Calculations on sulvanite copper niobium sulfide with optB86b-vdW yield a theoretical least direct gap of 2.07 eV.

With r²SCAN0, we obtain for Bi₄GeTe₇ (space group P3̄m1) a theoretical least direct gap of 1.89 eV. Experimentally, it has a band gap of 0.22 eV (0 K, intrinsic conductivity against temperature).

Calculations on RbPb2Cl5 (space group P21/c) with BEEF-vdW yield a theoretical least direct gap of 3.84 eV. Experiment gives it a band gap of 4.83 eV (monoclinic).

Calculations on tetragonal thallium monosulfide (space group I4/mcm) (geometry: r2SCAN-rVV10) with r²SCAN0 yield a theoretical least direct gap of 2.38 eV. Experiment gives TlS (TlS II, α-NaFeO2 type, R-3m) an optical gap of 1.0 eV (298 K, high-pressure phase retained at ambient pressure, uncertainty 0.1 eV, optical absorption).

Calculations on Dy2S3 (space group Pnma) (on the r2SCAN structure) with r²SCAN0 (remark: 4f levels left out) yield a theoretical least direct gap of 2.41 eV. Experimentally, Dy2S3 (Pnma) has a band gap of 1.77 eV (orthorhombic).

With G₀W₀@PBE, we obtain for Pb₃BiP₃O₁₂ (space group Cc) (at the r2SCAN geometry) a theoretical least direct gap of 5.81 eV.

Calculations on α-potassium acid fluoride with r²SCAN0 yield a theoretical least direct gap of 10.65 eV.

Calculations on indium monoiodide (space group Cmcm) (geometry: r2SCAN-rVV10) with CAM-B3LYP yield a theoretical least direct gap of 4.11 eV.

With HSE06+D3, we obtain for CsYCdSe3 (space group Cmcm) a theoretical least direct gap of 3.19 eV. In the lab, CsYCdSe3 (Cmcm) shows an optical gap of 2.54 eV (for light along the 11.1 Å axis, at an unstated temperature, by optical absorption, on a single crystal).

With LDA, we obtain for CdK₃B₅O₁₀ (space group P2₁/c) (remark: it relaxed far from the starting structure) a theoretical least direct gap of 4.02 eV.

With r²SCAN+D4, we obtain for 1T-zirconium(IV) selenide (space group P3̄m1) a theoretical least direct gap of 1.42 eV. As measured, it has a smallest direct gap of 1.61 eV.

With HSE06, we obtain for beta-strontium carbodiimide a theoretical least direct gap of 5.33 eV.

With SCAN, we obtain for potassium cadmium cyanide (space group Fd3̄m) a theoretical least direct gap of 6.56 eV.

With AM05, we obtain for Cs2PdSe8 (space group I41/acd) a theoretical least direct gap of 1.29 eV.

With HSE06, we obtain for magnesium dibromide (space group P3̄m1) a theoretical least direct gap of 5.77 eV. Experimentally, MgBr2 (P-3m1) has a band gap of 8.2 eV.

With r2SCAN, we obtain for orthorhombic barium diiodide (space group Pnma) a theoretical least direct gap of 3.83 eV.

With HSEsol, we obtain for spinel LiTi2O4 (space group Fd-3m) a theoretical least direct gap of 0.37 eV.

With DD-r²SCANH with spin-orbit coupling, we obtain for sillenite-type TiBi₁₂O₂₀ (at the r2SCAN geometry) a theoretical least direct gap of 3.99 eV.

With HSE06, we obtain for GaBa₂Se₄ (space group P2₁/c) a theoretical least direct gap of 2.04 eV. In the lab, it shows a band gap of 1.63 eV (UV/vis/NIR diffuse reflectance).

Calculations on K₂Mn(SO₄)₂·2H₂O (space group P1̄) (r2SCAN+U relaxed structure) with r²SCAN0 yield a theoretical least direct gap of 7.29 eV.

Calculations on orthorhombic CZSiS with LDA yield a theoretical least direct gap of 1.44 eV. When Cu2ZnSiS4 (Pmn21) is measured, the smallest direct gap is 3.32 eV (wurtz-stannite, 300 K).

Calculations on cadmium thiogallate (CdGa₂S₄) (at the r2SCAN geometry) with HSE06 yield a theoretical least direct gap of 3.30 eV. Experimentally, it has a smallest direct gap of 3.25 eV (thiogallate, 300 K, forbidden transition, optical).

Calculations on orthorhombic terbium manganite with vdW-DF2 (remark: 4f levels left out) yield a theoretical least direct gap of 0.92 eV. Measurements on it find a smallest direct gap of 1.7 eV (single crystal, 295 K, ellipsometry).

With r²SCAN+D4, we obtain for alpha-divanadium pentoxide a theoretical least direct gap of 2.41 eV. In the lab, V2O5 (Pmmn) shows a smallest direct gap of 2.3 eV (powder, diffuse reflectance).